First-principles data

Formula, Space group, System, Functional, Remark, Result, lab value
SrEuAsI, "R3m, rhombohedral", "(11-20) face, 4.5 Å film", DFT-PBEsol, -, γ_surf 0.6 J/m^2, -
GaIn3Te2Se2, "P3m1, trigonal", "Cl_Se (next to 3 Ga), 1 in 8", PBE+D4, doubtful: it includes the strain energy of another functional's geometry, substitutional energy 0.2 eV, -
PbSn2Si2Ge5, "C2, monoclinic", -, GFN1-xTB (tight binding), -, arithmetic mean of the Voigt and Reuss shear moduli 27.14 GPa; E_Hill 71.81 GPa; maximum zone-centre phonon frequency ω_max of the modelled cell 334.0 1/cm, -
HfTiN2, Pmmn, "(010) surface, 6.6 Å film", DFT-PBE, -, calculated electronic band gap 0.0 eV, -
ZrHfBr2Cl6, "P1, triclinic", -, MACE-MPA-0+D3(BJ) (machine-learned potential), -, E_f -2.0 eV atom⁻¹, -
SnNb3, -, "(111)-cut slab, about 7 Å thick, with Zn for the outermost Sn", DFT-PBEsol, -, electronic DOS in a window of about ±0.2 eV centered on the Fermi energy 1.407 states/eV per atom, -
BiNaCl4, -, 2D form, DFT-PBE, -, CBM depth below vacuum 4.6 eV, -
Th3Y, "Pm-3m, cubic", -, DFT-r2SCAN, -, bulk modulus B0 51 GPa, -
ScInO3, R-3, -, SevenNet-l3i5 (machine-learned potential), -, bulk modulus B0 160 GPa, -
ordered Sc0.75Ga0.25N, "I4/mmm, tetragonal", -, DFT-PBE, -, average volume per atom 11 Å³/atom, -
Sn3Zn2O8, "P63mc, hexagonal", "V_Zn^{0} (4-fold site), 26-atom cell", DFT-r2SCAN, -, net magnetic moment of the simulation cell (spin only) 2 μ_B; largest on-site spin moment 0.465 μ_B, -
rutile HfO2, -, "N_O, 1 in 16", DFT-PBEsol, -, net magnetic moment of the simulation cell (spin only) 1 μ_B, -
CdZn4S5, R3m, -, Stillinger-Weber (force field), -, average volume per atom 21 Å³/atom, -
SiO2, "Pna21, orthorhombic", -, DFT-PBE, -, average volume per atom 16 Å³/atom, SiO2 (P3221): volume 12.55 Å³/atom (diffraction)
NbSSe, -, "V_Se^{0} in a sheet, 36-atom cell", vdW-DF-cx, -, calculated gap between the highest occupied and lowest unoccupied levels 0.000 eV, -
Sb2STe2, "R3m, rhombohedral", "2D form, 2 layers", PBE+D3(BJ), doubtful, CBM depth below vacuum 5.4 eV, -
CaF2, "Fm-3m, cubic", "V_F^{0}, 24-atom cell, Ca-rich", SevenNet-0+D3(BJ) (machine-learned potential), -, energy of formation 1.0 eV, -
wurtzite InSb, -, "(10-10) face, 15.9 Å film", DFT-HSE06, -, CBM depth below vacuum 3.9 eV, "InSb (cubic, F-43m): electron affinity 4.59 eV"
MgZn2O3, Cm, -, DFT-PBE, doubtful: it includes the strain energy of another functional's geometry, E_f -1.8 eV atom⁻¹, -
ordered Hf0.5Zr0.5O2, "I41/a, tetragonal", -, LAK, doubtful: it includes the strain energy of another functional's geometry, formation energy referenced to the P42/nmc phases of HfO2 and ZrO2 1.205 meV per atom, -
γ-CuBr, F-43m, "(110) surface, 10.1 Å film", DFT-PBE, -, CBM depth below vacuum 4.0 eV, -
CoMnLaGe, "R3m, rhombohedral", -, DFT-PBEsol, -, net magnetic moment μ 0.7 μB/atom, -
bcc Fe, "Im-3m, cubic", "(111) face, 5.6 Å film", DFT-PBEsol, -, average nearest-neighbor distance 2.360 Å; geometric slab thickness excluding atomic radii 4.695 Å; smallest interatomic separation 2.348 Å, -
SnPb4Se5, "R-3m, rhombohedral", "(11-20) face, 6.4 Å film", DFT-PBEsol, -, γ_surf 0.5 J/m^2, -